Within r2SCAN meta-GGA, Sn substituting for In (site 1 of 4) in RhIn5 [Pmma] (1 in 20) is found to have a substitutional energy of 0.23 eV.
Within HSE06 hybrid DFT, a mercury atom occupying an aluminum lattice site (Hg_Al) (10-fold site) in Al₃Pd₇ [P1̄, triclinic] (site fraction 1/9) is found to have a density of states within about 0.4 eV of the Fermi energy of 0.231 states/eV per atom.
Within DFT-LDA, CdZnMgSe₂Te [Cmc2₁, orthorhombic] is found to have an E_form of -0.67 eV per atom.
Ruddlesden–Popper Ti₃Sr₄O₁₀ was studied in HSE06 hybrid DFT, where its computed maximum gap around the Fermi energy equals 3.304 eV and its computed E_LUMO − E_HOMO equals 3.304 eV. Experimentally, Ti3Sr4O10 (I4/mmm) has a band gap of 3.39 eV (film, 49.3 nm, in the basal plane, ellipsometry and reflectivity).
A zinc atom occupying a cobalt lattice site (Zn_Co) in InCoMn₂ [F4̄3m, cubic] (site fraction 1/8) was studied in PBEsol+DMFT, where its max. long-lived d moment (PM state) equals 3.642 Bohr magnetons and its largest instantaneous d-shell magnetic moment equals 3.781 Bohr magnetons.
A chromium atom occupying a calcium lattice site (Cr_Ca) in scheelite-type calcium molybdate (site fraction 1/4) was studied in r2SCAN meta-GGA, where its total spin magnetic moment of the cell equals 4 Bohr magnetons and its largest on-site spin moment equals 3.252 Bohr magnetons.
Within r2SCAN meta-GGA, a platinum atom occupying a nickel lattice site (Pt_Ni) in Ni₂Si₃ [P6₃/mmc, hexagonal] (site fraction 1/12) is found to have a substitutional energy of -0.29 eV.
SnAg₂FCl₅ [I4mm, tetragonal] was studied in DFT-LDA (remark: doubtful: it includes the strain energy of another functional's geometry), where its E_form equals -0.92 eV per atom.
Within DFT-LDA, a copper atom occupying a nickel lattice site (Cu_Ni) in NiYSi [I4₁md, tetragonal] (site fraction 1/10) is found to have a density of states within about 0.4 eV of the Fermi energy of 0.711 states/eV per atom.
AuScBaSe₃(0 1 0) [P2₁/m, monoclinic] (slab thickness = 8.1 Å) was studied in HISS, where its computed lowest direct band-gap energy E_dir equals 2.842 eV.
GaAuCa(1 0 0) [Imm2, orthorhombic] (slab thickness = 9.0 Å) was studied in DFT (PBEsol), where its surface energy per unit area equals 1.06 J/m2.
SnCe(101̄0) [P6₃/mmc, hexagonal] (slab thickness = 15.1 Å) was studied in DFT (PBEsol), where its density of states within about 0.2 eV of the Fermi energy equals 3.152 states/eV per atom.
A bismuth atom occupying a molybdenum lattice site (Bi_Mo) (site 2 of 2) in TaMo₂TiSe₈ [Pmm2, orthorhombic] (site fraction 1/8) was studied in MS-PBEl (remark: doubtful: it includes the strain energy of another functional's geometry), where its substitutional energy equals 2.71 eV.
praseodymium(III) arsenate(0 0 1) [I4₁/a, tetragonal] (slab thickness = 5.7 Å) was studied in PBEsol+U, where its net magnetization equals 0.33 μB/atom.
PtNbS₃Te [Pm, monoclinic] was studied in r2SCAN+rVV10, where its density of states within about 0.4 eV of the Fermi energy equals 0.364 states/eV per atom.
TaCrC₂ [P4/mmm, tetragonal] was studied in DFT-LDA, where its net magnetization equals 0.36 μB/atom.
ordered ZnAl₁.₅Ga₀.₅Se₄ [R3̄m, rhombohedral] was studied in MACE-MPA-0+D3(BJ) (machine-learned potential), where its V/N equals 21.0 Å3/atom.
double perovskite RhLa₂MgO₆(0 1 0) (slab thickness = 8.4 Å) was studied in r2SCAN meta-GGA, where its average nearest-neighbour interatomic distance equals 2.048 Å, its slab thickness between the outermost nuclei equals 7.567 Å and its shortest interatomic contact equals 1.914 Å.
Within PET-MAD-S 1.6+D3(BJ) (machine-learned potential), Hg2Zn3S4Se [Cm] (remark: without LO-TO splitting) is found to have a highest-frequency Γ mode without LO–TO splitting of 328 1/cm.
Within BEEF-vdW, a neutral N vacancy (next to 3 Hf and 3 Zr) in Hf2Zr2N3 [P-1] (28-atom cell, from the pure elements) (remark: doubtful: it includes the strain energy of another functional's geometry) is found to have a formation energy of 3.41 eV.
FeCu₂SiSe₄ [Fmm2, orthorhombic] was studied in DFT (PBEsol) (remark: not the ground state), where its net magnetization equals 0.49 μB/atom.
Neutral boron in an interstitial position (Bᵢ) in Pd₆Ba₂GeAs [R3̄m, rhombohedral] (30 atoms per supercell) was studied in BLYP, where its density of states within about 0.4 eV of the Fermi energy equals 0.363 states/eV per atom.
Bi₂CuCs₅(112̄0) [R3̄m, rhombohedral] (slab thickness = 16.1 Å) was studied in rev-vdW-DF2 (remark: doubtful), where its E_vac − EF equals 2.43 eV.
Within SCAN+rVV10, Y₃LaTe₄O₄ [C2, monoclinic] (remark: doubtful: it includes the strain energy of another functional's geometry) is found to have an E_form of -2.57 eV per atom.
Al₈Mo₂Nb(1 0 0) [C2/m, monoclinic] (slab thickness = 4.5 Å) was studied in DFT (PBEsol), where its density of states within about 0.2 eV of the Fermi energy equals 0.470 states/eV per atom.
Au₂V₃(1 1 0) [I4/mmm, tetragonal] (slab thickness = 8.6 Å) was studied in HISS, where its E_vac − EF equals 4.61 eV.
MoNbSe₃Te [Pmn2₁, orthorhombic] was studied in rVV10, where its density of states within about 0.4 eV of the Fermi energy equals 0.693 states/eV per atom, its shear modulus (VRH average) equals 21.95 GPa, its Hill-averaged Young's modulus equals 56.34 GPa and its VRH Poisson's ratio equals 0.283.
Within r2SCAN meta-GGA, CoUGe(0 1 0) [Pnma, orthorhombic] (slab thickness = 4.3 Å) is found to have a density of states within about 0.2 eV of the Fermi energy of 0.682 states/eV per atom, a spin polarization near EF of -3.41 % and a largest on-site spin moment of 0.184 Bohr magnetons.
Within r2SCAN meta-GGA, a neutral Pt vacancy (next to 1 Nb and 11 Pt) in NbPt8 [I4/mmm] (27-atom cell, Pt-rich) is found to have a formation energy of 1.42 eV.
A fluorine atom occupying a nitrogen lattice site (F_N) in anti-NiAs-type niobium mononitride (12.5% F substitution) was studied in DFT (PBEsol), where its density of states within about 0.4 eV of the Fermi energy equals 0.361 states/eV per atom.
Within HSE06 hybrid DFT, a neutral magnesium-on-zinc antisite defect (Mg_Zn) (next to 2 Se and 2 Te) in ordered Mg₀.₂₅Zn₀.₇₅Se₀.₇₅Te₀.₂₅ [Amm2, orthorhombic] (32-atom simulation cell, with respect to the elemental phases) (remark: doubtful: it includes the strain energy of another functional's geometry) is found to have a formation energy of -0.78 eV.
Within r2SCAN meta-GGA, CsF2 [I4/mmm] is found to have a density of states within about 0.2 eV of the Fermi energy of 0.595 states/eV per atom and a mean magnitude of the group velocity on the Fermi surface of 3.923 10⁵ m/s.